formula & symmetry & system & theory & remark & result & expt. \\
\hline
manganese orthosilicate olivine & - & - & vdW-DF3-opt2 & - & orientation-averaged shear modulus G 43.9 GPa; Young's modulus (isotropic average) 118 GPa; aggregate Poisson's ratio 0.341; elastic constant C11 151 GPa; elastic constant C12 89.4 GPa; elastic constant C13 83.4 GPa & shear modulus = 53.1 GPa (single crystal, 295 K, Brillouin spectroscopy), Poisson's ratio = 0.314 (olivine, single crystal, 298 K, Hill average of single-crystal constants, resonance) \\
Ir3Ge7-type molybdenum antimonide & - & - & OFR2 & - & cell parameter a 9.565 Å & a = 9.559 Å (cubic Ir3Ge7-type, single crystal, X-ray diffraction) \\
corundum (alumina) & - & - & LAK & - & speed of sound for longitudinal waves 11.1 km/s; shear-wave speed 6.55 km/s; Debye temperature (Θ_D) 1054 K & longitudinal speed of sound = 11.1 km/s (sapphire, single crystal), transverse speed of sound = 6.373 km/s (corundum, polycrystal, 298 K, ultrasonic interferometry), Debye temperature = 1000 K (sapphire, approximate value) \\
ZnB12O14(OH)10 & P2_1/c, No. 14 & - & r2SCAN+D3 & - & enthalpy of formation -2.1 eV per atom & - \\
PrPt & Pnma, No. 62 & - & BLYP & - & enthalpy of formation -1.3 eV per atom & PrPt (Cmcm): formation enthalpy = -206.9 kJ/mol (298 K, high temperature calorimetry) \\
rock-salt MgS & Fm-3m & - & r2SCAN+rVV10 & - & enthalpy of formation -1.7 eV per atom & formation enthalpy = -346 kJ/mol (298.15 K) \\
rhodochrosite (manganese carbonate) & - & - & vdW-DF-cx & - & enthalpy of formation -1.5 eV per atom & formation enthalpy = -212.4 kcal/mol (rhodochrosite, 298 K) \\
AlB2-type magnesium diboride & - & - & LAK & - & cell parameter a 3.068 Å; c lattice constant 3.482 Å & a = 3.087, c = 3.524 Å (polycrystal) \\
C14 TaMn2 & - & - & BEEF-vdW & in its own antiferromagnetic order & magnetic moment per atom 0.0 Bohr magnetons per atom & - \\
europium hexaboride (EuB6) & Pm-3m, No. 221 & - & DFT (PBEsol) & in its own antiferromagnetic order & magnetic moment per atom 0.0 Bohr magnetons per atom & saturation moment per atom = 1 μB (cubic hexaboride) \\
NaFeO2 & Pna21 & - & r2SCAN0 & in its own antiferromagnetic order & magnetic moment per atom 0.0 Bohr magnetons per atom & NaFeO2 (R-3m): saturation moment per atom = 1.25 μB (in a saturating field, pulsed-field magnetization to 25 T) \\
gold(I) iodide (AuI) & P4_2/ncm, No. 138 & - & RPBE & it relaxed far from the starting structure & cell volume per atom 58 A^3/atom & volume = 32.48 Å³/atom (diffraction) \\
scheelite YLF & - & - & HSEsol & - & cell volume per atom 12 A^3/atom & volume = 11.93 Å³/atom (diffraction) \\
chalcopyrite silver gallium telluride & - & - & rev-vdW-DF2 & without LO-TO splitting & highest-frequency Γ mode without LO–TO splitting 194 cm-1 & - \\
D024 TiPd3 & P6_3/mmc, No. 194 & - & vdW-DF3-opt2 & - & enthalpy of formation -0.7 eV per atom & formation enthalpy = -260 kJ/mol, or -0.6737 eV/atom (powder, direct synthesis calorimetry) \\
otavite (cadmium carbonate) & R-3c, No. 167 & - & HSE06+D3 & - & cell parameter a 4.932 Å; c lattice constant 16.231 Å & a = 4.92, c = 16.295 Å (powder XRD) \\
wurtzite silver iodide & - & - & AM05 & - & orientation-averaged shear modulus G 7.28 GPa; Young's modulus (isotropic average) 20.2 GPa; aggregate Poisson's ratio 0.387; elastic constant C11 40.1 GPa; elastic constant C12 26.1 GPa; elastic constant C13 22.6 GPa & shear modulus = 4.4 GPa (β), Young's modulus = 12 GPa (β), Poisson's ratio = 0.4 (β), C11 = 29.3 GPa (β, single crystal, 298 K, constant electric field), C12 = 21.3 GPa (295 K), C13 = 19.6 GPa (β, single crystal, 298 K, constant electric field) \\
RbSc(SeO3)2 & P6_3mc, No. 186 & - & MS2 & - & enthalpy of formation -1.8 eV per atom & - \\
A15 Mo3Ga & - & - & DFT (PBE) & - & cell parameter a 4.964 Å & a = 4.943 Å (β-W type) \\
strontianite (SrCO3) & Pnma & - & DFT (PBE) & - & bulk elastic modulus 57 GPa & bulk modulus = 64 GPa (Brillouin scattering) \\
A15 Ti3Ir & Pm-3n, No. 223 & - & optB86b-vdW & - & cell parameter a 4.978 Å & a = 5.008 Å (polycrystal, 295 K, powder XRD) \\
RuB2-type osmium diboride & - & - & BLYP & - & cell volume per atom 10 A^3/atom & volume = 9.14 Å³/atom (diffraction) \\
hafnium germanate (HfGeO4) & I4_1/a, No. 88 & - & HSE06+D3 & - & orientation-averaged shear modulus G 110 GPa; Young's modulus (isotropic average) 287 GPa; aggregate Poisson's ratio 0.308; elastic constant C11 460 GPa; elastic constant C12 188 GPa; elastic constant C13 149 GPa & - \\
Al2SiO4(OH)2 & Pnma & - & PBE+D3 & - & cell volume per atom 8 A^3/atom & - \\
B1 sodium bromide & - & r2SCAN+rVV10 optimized structure & r2SCAN0 & - & theoretical electronic band gap 6.7 eV & band gap = 7.5 eV (NaCl structure, approximate value) \\
LaCoGe3 & I4mm, No. 107 & - & PBE+D3 & - & cell volume per atom 18 A^3/atom & volume = 18.67 Å³/atom (diffraction) \\
L12-ordered Mn3Ir & - & - & AM05 & - & magnetic moment per atom 0.3 Bohr magnetons per atom & - \\
erbium phosphate (ErPO4) & I4_1/amd, No. 141 & - & BLYP & - & ω_max(Γ) with LO-TO splitting 1120 cm-1 & - \\
CsCl-type CsI & Pm-3m & - & r2SCAN-L & - & cell parameter a 4.588 Å & a = 4.57 Å (298 K) \\
dhcp La & P63/mmc & - & r2SCAN meta-GGA & - & spin magnetic moment of La 0.00 μ_B & - \\
rock-salt PbSe & Fm-3m & - & r2SCANh & - & ω_max(Γ) with LO-TO splitting 150 cm-1; longitudinal optical phonon frequency at the Γ point 150 cm-1 & zone-centre LO phonon = 133 cm⁻¹ (NaCl type, 300 K) \\
rutile iron(II) fluoride & P4_2/mnm, No. 136 & - & rVV10 & - & bulk elastic modulus 103 GPa & bulk modulus = 100 GPa \\